Simulation summary

According to r²SCAN, orthorhombic Cr1 Nb1 P1 (Pnma, No. 62) has a magnetic moment of 0.62 μB per atom.
At the GGA-PBE level, the (110) surface plane of tetragonal Bi1 Ca2 P1 Sr1 (P4/mmm, No. 123) (9.2 Å slab) shows a theoretical smallest direct gap of 0.628 eV.
According to GGA-PBE, the (110) surface plane of tetragonal Ge1 Mo1 Si1 (I4mm, No. 107) (6.9 Å slab) has a density of states within about 0.2 eV of the Fermi level of 0.705 states/eV per atom.
According to optB86b-vdW, the (11-20) surface plane of rhombohedral C1 Ge1 Si2 (R3m, No. 160) (6.9 Å slab) has a work function of 4.59 eV.
At the PBE+D3 level, the neutral point defect Li_i in rhombohedral Ag1 Cu1 Mg2 Sb2 (R3m, No. 160) (24-atom simulation cell) shows a density of states within about 0.4 eV of the Fermi level of 0.193 states/eV per atom.
At the HSE06@PBE level, rhombohedral Pb1 Sn1 Te2 (R-3m, No. 166) shows a theoretical smallest direct gap of 0.455 eV.
At the GGA-PBEsol level, orthorhombic Be1 Cd2 Te3 (Imm2, No. 44) shows a highest zone-centre vibration of the computed cell of 454.1 cm⁻¹.
According to PET-OMat-S (machine-learned potential), the point defect H_N in B1 HfN (1/16 substitution) has a substitution energy of 3.12 eV.
According to GGA-PBEsol, ScIn2AlN4 (C2/m) has a theoretical widest gap near the Fermi level of 1.517 eV and a theoretical gap between filled and empty levels of 1.517 eV.
At the GGA-PBEsol level, the point defect C_N (site 1 of 2) in β-Sn3N4 (6.25% C-doped) shows a lattice constant a of 8.898 Å, a lattice constant c of 3.427 Å, a mean distance from the doped site to its 3 nearest neighbours of 2.101 Å and a change in volume per atom of 1.287 %.
At the GGA-PBEsol level, the neutral point defect V_Cs (next to 4 Br, 6 Cs and 4 I) in orthorhombic Br1 Cs3 I2 (Cmmm, No. 65) (24-site supercell, all Δμ = 0 relative to the elemental phases) shows a formation energy of 3.85 eV.
According to HSE06@PBE, the (100) surface plane of tetragonal Mg1 Nb1 O6 Ta1 (P-42_1m, No. 113) (7.1 Å slab) has an ionization energy of 9.17 eV.
At the DFT-LDA level, the (111) surface plane of cubic In1 Pd3 (Pm-3m, No. 221) (9.1 Å slab) shows a density of states within about 0.2 eV of the Fermi level of 0.788 states/eV per atom.
According to DFT-LDA, a sheet of molysite (FeCl3) (R-3) (2 layers) (remark: not the ground state) has an electron affinity of 7.19 eV.
According to DFT-LDA, the (100) surface plane of orthorhombic ordered Si0.5Ge0.25Sn0.25 (Pmma, No. 51) (H-terminated 8.0 Å slab) has a distance between the film's outermost nuclei other than H of 6.412 Å and a shortest distance between two atoms other than H of 2.338 Å.
At the GGA-PBE level, orthorhombic Mo1 W2 (Fmmm, No. 69) shows a density of states within about 0.2 eV of the Fermi level of 0.520 states/eV per atom.
At the optB88-vdW level, the (110) surface of ZnSnSb2 (I-42d) (4.4 Å film) shows a theoretical smallest direct gap of 0.808 eV. In the lab, bulk ZnSnSb2 (I-42d) shows a band gap of 0.4 eV.
According to MS2, an isolated sheet of trigonal ordered GaTe0.5Se0.5 (P-3m1, No. 164) (3 ML) (remark: doubtful) has an electron affinity of 4.24 eV.
According to HSE06@PBE, tetragonal Ca1 O2 Zn1 (P-4m2, No. 115) has a theoretical widest gap near the Fermi level of 2.890 eV and a theoretical gap between filled and empty levels of 2.890 eV.
According to GGA-PBEsol, orthorhombic Mo1 N4 Nb3 (Pmm2, No. 25) has a lattice constant a of 2.919 Å, a lattice constant b of 5.677 Å and a lattice constant c of 5.044 Å.
At the GGA-PBEsol level, Sc2InGaN4 (Pmm2) shows a theoretical band gap of 1.55 eV.
At the DFT-LDA level, the (10-10) surface plane of hexagonal N1 W1 (P6_3mc, No. 186) (7.5 Å slab) shows a density of states within about 0.4 eV of the Fermi level of 0.574 states/eV per atom.
At the GGA-PBE level, orthorhombic Ge3 Pd1 Pt5 (Amm2, No. 38) (remark: doubtful: it includes the strain energy of another functional's geometry) shows a formation energy of -0.33 eV per atom.
At the r²SCAN level, the (110) surface plane of orthorhombic Co2 Fe1 Pt1 (Pmmm, No. 47) (6.3 Å slab) shows a magnetic moment of 1.79 μB per atom.